Computed values

| crystal | space group | system | functional | remark | result | experimental value |
|---|---|---|---|---|---|---|
| orthorhombic Pb$_{2}$BiTaO$_{6}$ | No. 38 | under biaxial strain of -2.25% in the (001) plane | HSE06@PBE | - | computed lowest direct bandgap 2.475 eV | - |
| tetragonal WS$_{3}$ | No. 130 | - | PBEsol | - | V/N 24 Å3/atom | - |
| α-Pt$_{2}$Si | - | under biaxial strain of -1% in the (001) plane | PET-OMAD-S (machine-learned potential) | - | V/N 15 Å3/atom | unstrained Pt2Si (I4/mmm): volume = 15.49 Å³/atom (diffraction) |
| high quartz (SiO$_{2}$) | - | under biaxial strain of -1.2% in the (0001) plane | non-SCC DFTB (tight binding) | - | ΔE vs. the undeformed cell 1.616 meV per atom; ⟨σ$_{∥}$⟩ (tension positive) -1.653 GPa | - |
| rock-salt SiC | No. 225 | - | r2SCAN+rVV10 | doubtful: it includes the strain energy of another functional's geometry | E − E(P3m1) -65.59 meV per atom | - |
| monoclinic HfVO$_{4}$ | No. 4 | - | PET-OMat-S (machine-learned potential) | - | V/N 11 Å3/atom | - |
| In4NPSb2 | R3m | - | PBE | - | density of states within about 0.2 eV of the Fermi energy 0.191 states/eV per atom | - |
| tetragonal RuCu$_{3}$ | No. 123 | - | PBEsol | - | density of states within about 0.2 eV of the Fermi energy 0.797 states/eV per atom; average Fermi velocity 4.261 10⁵ m/s | - |
| monoclinic ZrSnSe$_{4}$ | No. 10 | under biaxial strain of +3% in the (100) plane | PBE+D3(BJ) | doubtful: the k-mesh, or the interpolation on it, may be too coarse | density of states within about 0.2 eV of the Fermi energy 0.235 states/eV per atom | - |
| KLaTiO4 | P4/nmm | -1.6% biaxial strain in the (001) plane | PBEsol | - | electron band mass 0.80 m₀ | - |
| TaNbN2 | P-6 | - | PET-OMat-S (machine-learned potential) | without LO-TO splitting | highest phonon wavenumber at q = 0 (without LO–TO splitting) 659 1/cm | - |
| Sn2SiGeO8 | Imm2 | - | r2SCAN | - | directional harmonic mean hole mass ⟨1/m$_{h}$*⟩⁻¹ 1.393 m₀ | - |